With r2SCAN, we obtain for FePtAl2 in No. 123 an electronic DOS in a window of about ±0.2 eV centered on the Fermi energy of 0.205 states/eV per atom, an average Fermi velocity of 6.153 10⁵ m/s, a Voigt–Reuss–Hill shear modulus of 100.6 GPa, a Young's modulus (Voigt–Reuss–Hill average) of 259.2 GPa, an elastic modulus C11 of 280.1 GPa and an elastic modulus C12 of 179.0 GPa.
Calculations on TiAgCoCu in No. 47 with PBEsol+DMFT yield a calculated bandgap of 0.00 eV.
With MS-B86bl, we obtain for Ga2Al2N3Sb in No. 160 an atomic volume of 14.3 Å³ per atom.
With PBEsol, we obtain for MgAu2In in No. 225 an electronic DOS in a window of about ±0.2 eV centered on the Fermi energy of 0.264 states/eV per atom, an average Fermi velocity of 13.40 10⁵ m/s, a Voigt–Reuss–Hill shear modulus of 18.71 GPa, a Young's modulus (Voigt–Reuss–Hill average) of 52.91 GPa, an elastic modulus C11 of 108.6 GPa and an elastic modulus C12 of 99.68 GPa.
With MACE-MPA-0 (machine-learned potential), we obtain for SrTa4O11 in No. 182 (uniaxial [1-100] strain of +2%) an atomic volume of 13.5 Å³ per atom. When unstrained SrTa4O11 (P6322) is measured, the volume is 13.05 Å³/atom (295 K, diffraction).
Calculations on TiSeS in No. 115 with r2SCAN+D3(BJ) yield an atomic volume of 25.7 Å³ per atom.
Calculations on Ba4SnGe3O12 in No. 1 (biaxial ε∥ = +1%, (001) plane) with PBEsol yield an effective mass of electrons of 0.52 m0.
Calculations on ZrTa2C3 in I4/mmm (-1.2% uniaxial strain along [100]) with r2SCAN yield an atomic volume of 11.6 Å³ per atom.
With PBEsol, we obtain for In4Ga2AlP7 in No. 160 an atomic volume of 23.1 Å³ per atom.
Calculations on KAuSe2O8 in P-1 with HSE06 yield a calculated bandgap of 3.86 eV.
With PBEsol, we obtain for W3CrMn8 in No. 156 an enthalpy of formation of -0.10 eV atom⁻¹.
With PBEsol, we obtain for Hf6Sn2As in P-62m an enthalpy of formation of -0.58 eV atom⁻¹.
With HSE06, we obtain for Ta2Nb3Hg in No. 65 an enthalpy of formation of 0.07 eV atom⁻¹.
Calculations on WHf2Si2C5 in R3m with PET-OMAD-S (machine-learned potential) yield an atomic volume of 13.0 Å³ per atom.
Calculations on Na2HfF6 in No. 71 with PBEsol yield a wavenumber of the lowest-lying optical phonon at the Brillouin zone centre (negative if imaginary) of 26.52 cm⁻¹.
Calculations on α-AgSbS2 in No. 15 (initial space group Cc) with PET-OMat-S (machine-learned potential) yield an atomic volume of 24.6 Å³ per atom. In experiments on it, the volume is 23.17 Å³/atom (diffraction).
Calculations on 1T-NbTe2 (uniaxial [11-20] strain of -1.6%) with optB88-vdW yield an atomic volume of 28.5 Å³ per atom. Experimentally, unstrained NbTe2 (C2/m) has a volume of 26.20 Å³/atom (diffraction).
Calculations on Au2Al2SeS3 in No. 5 with PET-MAD-S 1.6 (machine-learned potential) yield an atomic volume of 21.6 Å³ per atom.
With HSE06, we obtain for Mn2FeCoC4 in No. 82 (uniaxial [001] strain of -2.4%) (remark: doubtful) an energy difference ΔE with respect to the unstrained lattice of 1.937 meV atom⁻¹ and a uniaxial stress (tension positive) of -2.546 GPa.
With r2SCAN+rVV10, we obtain for HfSnPt2S8 in No. 10 (biaxial ε∥ = -1%, (001) plane) a longest Hf bond length in the first coordination shell of 2.559 Å and a lattice strain perpendicular to the (001) planes of 1.089 %.
Calculations on SnTeS4 in No. 2 (biaxial ε∥ = +1%, (100) plane) with r2SCAN+D3(BJ) yield an atomic volume of 24.3 Å³ per atom.
With MACE-MPA-0 (machine-learned potential), we obtain for Co4PtCu4 in No. 139 a wavenumber of the lowest-lying optical phonon at the Brillouin zone centre (negative if imaginary) of 102.8 cm⁻¹.
With HISS, we obtain for Rb2PuCl6 in No. 164 a calculated bandgap of 3.85 eV.
With PBEsol, we obtain for Mn3Pt4Cu in No. 123 (remark: not the ground state) an electronic DOS in a window of about ±0.2 eV centered on the Fermi energy of 0.776 states/eV per atom, a spin polarization near the Fermi level of 16.12 % and a maximum atom-resolved spin moment of 3.701 μB.
With r2SCAN, we obtain for Ti5Cu6Al in No. 71 (biaxial ε∥ = -0.8%, (010) plane) a lattice parameter along the a axis of 4.165 Å, a b-axis lattice constant of 6.503 Å, a unit cell dimension c of 12.37 Å, a mass density of 6.419 g/cm3, a mean distance to the closest neighbouring atom of 2.561 Å and a minimum first-shell distance around Ti of 2.566 Å.
Calculations on MoS2 in No. 186 (in the VS2 lattice) with r2SCAN+D3(BJ) yield a mean distance to the closest neighbouring atom of 2.407 Å and an average distance from the Mo site to its 6 nearest neighbors of 2.408 Å.
Calculations on Hg5Se4Te in No. 156 (uniaxially strained by -1.5% along [0001], zero transverse strain) with BEEF-vdW yield an energy difference ΔE with respect to the unstrained lattice of 1.466 meV atom⁻¹ and a uniaxial stress (tension positive) of -0.939 GPa.
With HSE12s+SOC, we obtain for IrPtNi2Al4 in I4mm (+1.5% uniaxial strain along [110]) a calculated bandgap of 0.00 eV.
Calculations on Co4PtRh3 in No. 160 (under 2.5 GPa) with PBEsol yield a calculated bandgap of 0.00 eV.
Calculations on PbTiSe3 in No. 221 with PBEsol yield an electronic DOS in a window of about ±0.2 eV centered on the Fermi energy of 0.489 states/eV per atom.
With rigid-ion Morse (force field), we obtain for Mg2Zn5O7 in No. 44 (ordered Imm2 structure with 43% unlike-atom pairs) an atomic volume of 11.8 Å³ per atom.
With HSE06, we obtain for BaCaPb4 in No. 62 (biaxial ε∥ = +1.5%, (010) plane) an electronic DOS in a window of about ±0.4 eV centered on the Fermi energy of 0.423 states/eV per atom, an energy difference ΔE with respect to the unstrained lattice of 2.932 meV atom⁻¹ and a ⟨σ∥⟩ (tension positive) of 0.821 GPa.